LDA gives orthorhombic NbCr2Si6 (C222, orthorhombic) (-1% isotropic strain within the (001) plane) a density of states within about 0.2 eV of the Fermi level of 0.457 states/eV per atom.
GGA-PBEsol gives monoclinic ordered In0.8Al0.2P (Cm, monoclinic) a calculated band gap of 0.98 eV. Experimentally, In0.8Al0.2P (P63mc) has a band gap of 1.8 eV (nanostructure, 300 K, broad cathodoluminescence peak assigned to the shell).
LDA gives InGaAl2N4 (I-4) (-1.2% uniaxial strain along [100]) a lowest optical phonon at the zone centre (negative if imaginary) of 178.1 cm⁻¹, a mean electronic relative permittivity of 5.502 and a long-wavelength refractive index (mean over directions) of 2.346.
LDA gives H2NiSO5 (C2/c) (+1% uniaxial strain along [001]) a largest spin moment on one atom of 1.599 μB.
BLYP predicts that antiperovskite Fe3PdN has a net magnetic moment of 1.69 μB per atom.
PBE+D3(BJ) predicts that γ-GaSe (R3m) (-0.75% biaxial strain in the (0001) plane) has a lattice constant a of 3.751 Å, a lattice constant c of 23.91 Å, a density of 5.083 g/cm³, a mean distance to the nearest neighbour of 2.462 Å, a shortest distance from Se to its first shell of neighbours of 2.474 Å and a longest distance from Se to its first shell of neighbours of 2.475 Å. In the lab, unstrained GaSe (3-layer polytype, R3m) shows a = 3.75, c = 24 Å. In the lab, unstrained GaSe (hexagonal, P63/mmc) shows a density of 5.03 g/cm³.
GGA-PBEsol gives α-quartz beryllium fluoride a volume of 11.3 Å³ per atom. Experimentally, it has a volume of 11.21 Å³/atom (100 K, diffraction).
LDA predicts that hexagonal SrNi2Ag3 (P6/mmm, hexagonal) (+0.5% isotropic strain within the (0001) plane) has a calculated band gap of 0.00 eV.
MACE-MPA-0 (machine-learned potential) predicts that tetragonal Pb2TiMnO6 (P4/mmm, tetragonal) (+2% isotropic strain within the (001) plane) has an energy relative to the unstrained cell of 8.109 meV/atom and a mean in-plane stress, positive in tension of 5.116 GPa.
GGA-PBEsol gives orthorhombic SnGeSi2O8 (Imm2, orthorhombic) (under 5 GPa pressure) a mean electron effective mass of 0.32 electron masses.
GGA-PBE predicts that monoclinic Al6Se7 (P2_1/m, monoclinic) (-1% isotropic strain within the (100) plane) has a volume of 21.4 Å³ per atom.
PBE+D3(BJ) predicts that ZrTe2 (P-3m1) (+2% biaxial strain in the (0001) plane) has a lattice constant a of 3.941 Å, a lattice constant c of 6.457 Å, a density of 6.623 g/cm³, a mean distance to the nearest neighbour of 2.893 Å, a shortest distance from Te to its first shell of neighbours of 2.893 Å and a longest distance from Te to its first shell of neighbours of 2.893 Å. Measurements on unstrained ZrTe2 (P-3m1) find a density of 6.38 g/cm³. Measurements on unstrained ZrTe2 (octahedral, P-3m1) find a = 3.95, c = 6.63 Å (metal-rich sample).
SevenNet-0 (machine-learned potential) gives hexagonal HfTaN2 (P-6m2, hexagonal) (under 6 GPa pressure) a lowest optical phonon at the zone centre (negative if imaginary) of 103.6 cm⁻¹.
LDA (VWN) gives alpha-germanium selenide (Pnma, orthorhombic) (-0.75% [001] uniaxial strain) a calculated band gap of 0.76 eV. Measurements on unstrained GeSe (Pnma) find a band gap of 1.0 eV (single crystal, optical absorption).
r²SCAN predicts that tetragonal sodium disilicate (Na2Si2O5) (P4/mmm, tetragonal) (-1% isotropic strain within the (100) plane) has an energy relative to the unstrained cell of 0.133 meV/atom and a mean in-plane stress, positive in tension of -0.484 GPa.
MACE-MPA-0+D3(BJ) (machine-learned potential) gives rhombohedral tellurium trioxide (TeO3) (R-3c, rhombohedral) ([0001]–[11-20] shear strain: +2.25%) (remark: without LO-TO splitting) a highest zone-center phonon frequency of 772 cm⁻¹.